Computed values

compound	symmetry	case	expt.	functional	remark	result
In₂AlN₃	P6₃mc	-	-	PBE	-	lattice constant a 3.419 Å; lattice constant c 16.82 Å; density 5.823 g/cm³; mean distance to the nearest neighbour 2.035 Å
potassium tritelluride	Pnma	(001) plane strained biaxially by +0.75%	K2Te3 (Pnma): a = 15.952, b = 10.343, c = 4.645 Å (diffraction, on the paper's own axes)	PBEsol	-	lattice constant a 16.17 Å; lattice constant b 10.22 Å; lattice constant c 4.404 Å; density 4.207 g/cm³; mean distance to the nearest neighbour 3.109 Å; shortest distance from K to its first shell of neighbours 3.489 Å
ScMn₆Sn₆	P6/mmm	collinear AFM, moments changing sign from one (0001) plane to the next	ScMn6Sn6 (P6/mmm): a = 5.465, c = 8.961 Å (powder X-ray diffraction)	PBEsol	-	lattice constant a 5.350 Å; lattice constant c 8.767 Å; density 8.305 g/cm³; mean distance to the nearest neighbour 2.702 Å
HfTi₃Si₃Ge	Pm	-	-	PBEsol	-	lattice constant a 5.067 Å; lattice constant b 3.684 Å; lattice constant c 6.612 Å; density 6.445 g/cm³; mean distance to the nearest neighbour 2.519 Å; β of the conventional cell 90.53 °
Hf3Cr2Ga3	P63/mcm	-	-	PBE	-	lattice constant a 7.754 Å; lattice constant c 5.162 Å
Mn₅In₃O₁₄	P31m	-	-	PBE+U	-	lattice constant a 9.386 Å; lattice constant c 4.042 Å
Ba₆Cr₅O₁₅	R32	-	-	PBE+U	-	lattice constant a 10.23 Å; lattice constant c 13.01 Å
potassium iron(II) fluoride	P4/mmm	-	-	PBEsol	-	lattice constant a 4.053 Å; lattice constant c 8.252 Å; density 3.722 g/cm³; mean distance to the nearest neighbour 2.202 Å
calcium	I4/mmm	-	Ca (α, Fm-3m): density = 1.55 g/cm³ (300 K)	PBEsol	-	lattice constant a 4.427 Å; lattice constant c 4.124 Å; density 1.647 g/cm³; mean distance to the nearest neighbour 3.748 Å; shortest distance from Ca to another atom 3.748 Å
CoTi	Pm3̄m	-	a = 2.99 Å (A2, probably ordered as B2 type)	PBEsol	-	lattice constant a 2.933 Å; density 7.026 g/cm³; mean distance to the nearest neighbour 2.540 Å
Bi2SbS3	P-3m1	at 1.5 GPa	-	LDA	-	lattice constant a 4.374 Å; lattice constant c 8.147 Å; density 7.824 g/cm³; mean distance to the nearest neighbour 2.858 Å; shortest distance from Sb to its first shell of neighbours 2.841 Å; longest distance from Sb to its first shell of neighbours 2.841 Å
ordered Sn₀.₂₅Si₀.₂₅Ge₀.₅	R3m	(0001) plane strained biaxially by +1%	-	PBE	-	lattice constant a 4.217 Å; lattice constant c 20.45 Å; density 4.619 g/cm³; mean distance to the nearest neighbour 2.503 Å; shortest distance from Si to its first shell of neighbours 2.424 Å; longest distance from Si to its first shell of neighbours 2.541 Å
Y3TlZnP4	P-43m	at 1 GPa	-	PBE	-	lattice constant a 6.436 Å; density 4.114 g/cm³; mean distance to the nearest neighbour 2.629 Å; shortest distance from Zn to its first shell of neighbours 2.494 Å; longest distance from Zn to its first shell of neighbours 2.494 Å; change in volume -2.377 %
Ag2NiCr3O8	R-3m	-	-	PBE+U	-	lattice constant a 6.099 Å; lattice constant c 15.34 Å
CsNi₂As₆O₁₈	Cm	-	-	PBE+U	-	lattice constant a 10.75 Å; lattice constant b 13.95 Å; lattice constant c 6.591 Å; β of the conventional cell 109.8 °
Fe₄Co₃Ni	Cmmm	(001) plane strained biaxially by -1%	-	PBEsol	doubtful	lattice constant a 5.741 Å; lattice constant b 7.740 Å; lattice constant c 3.942 Å; longest distance from Fe to its first shell of neighbours 2.933 Å
WMoS4	-	sheet, -0.75% uniaxial strain in its plane, at right angles to a shortest lattice vector	-	PBEsol	-	lattice constant a 3.149 Å; lattice constant b 5.405 Å; mean distance to the nearest neighbour 2.389 Å; height between the outermost atoms 3.133 Å; shortest distance from W to its first shell of neighbours 2.386 Å; longest distance from W to its first shell of neighbours 2.397 Å
HfW₂TiO₈	Cmmm	[001] axis strained uniaxially by +1%	-	r2SCAN	-	lattice constant a 6.665 Å; lattice constant b 6.885 Å; lattice constant c 5.960 Å; density 8.767 g/cm³; mean distance to the nearest neighbour 1.995 Å; shortest distance from Hf to its first shell of neighbours 2.051 Å
perovskite gadolinium scandate	-	(001) plane strained biaxially by -0.5%	GdScO3 (Pnma): a = 5.745, b = 7.929, c = 5.481 Å (diffraction, on the paper's own axes); unstrained GdScO3 (perovskite, Pnma): density = 6.638 g/cm³ (from unit-cell volume)	PBE	-	lattice constant a 5.755 Å; lattice constant b 7.985 Å; lattice constant c 5.538 Å; density 6.531 g/cm³; mean distance to the nearest neighbour 2.140 Å; shortest distance from Sc to its first shell of neighbours 2.099 Å
Nb₆WC₂N₅	P3m1	-	-	PBEsol	-	lattice constant a 2.946 Å; lattice constant c 19.95 Å; density 9.246 g/cm³; mean distance to the nearest neighbour 2.196 Å
LuSi₂TaO₈	I4̄	-	-	PBE	-	lattice constant a 4.743 Å; lattice constant c 10.60 Å; density 7.519 g/cm³; mean distance to the nearest neighbour 1.745 Å; shortest distance from O to its first shell of neighbours 1.664 Å; longest distance from O to its first shell of neighbours 1.671 Å
Ni₃Zn₃Sn₂	Pmm2	[001] axis strained uniaxially by +1%	-	PBE	-	lattice constant a 4.304 Å; lattice constant b 5.701 Å; lattice constant c 4.948 Å; density 8.336 g/cm³; mean distance to the nearest neighbour 2.563 Å; shortest distance from Ni to its first shell of neighbours 2.487 Å
ordered NiSi₀.₂₅Ge₀.₇₅	P2₁/m	(010) plane strained biaxially by +1.6%	-	LDA	-	lattice constant a 5.330 Å; lattice constant b 3.289 Å; lattice constant c 11.48 Å; density 7.935 g/cm³; mean distance to the nearest neighbour 2.296 Å; shortest distance from Ni to its first shell of neighbours 2.263 Å
Mn₂SeSO₈	Amm2	-	-	r2SCAN	-	lattice constant a 6.783 Å; lattice constant b 5.443 Å; lattice constant c 8.167 Å; density 3.843 g/cm³; mean distance to the nearest neighbour 1.650 Å; shortest distance from Se to its first shell of neighbours 1.636 Å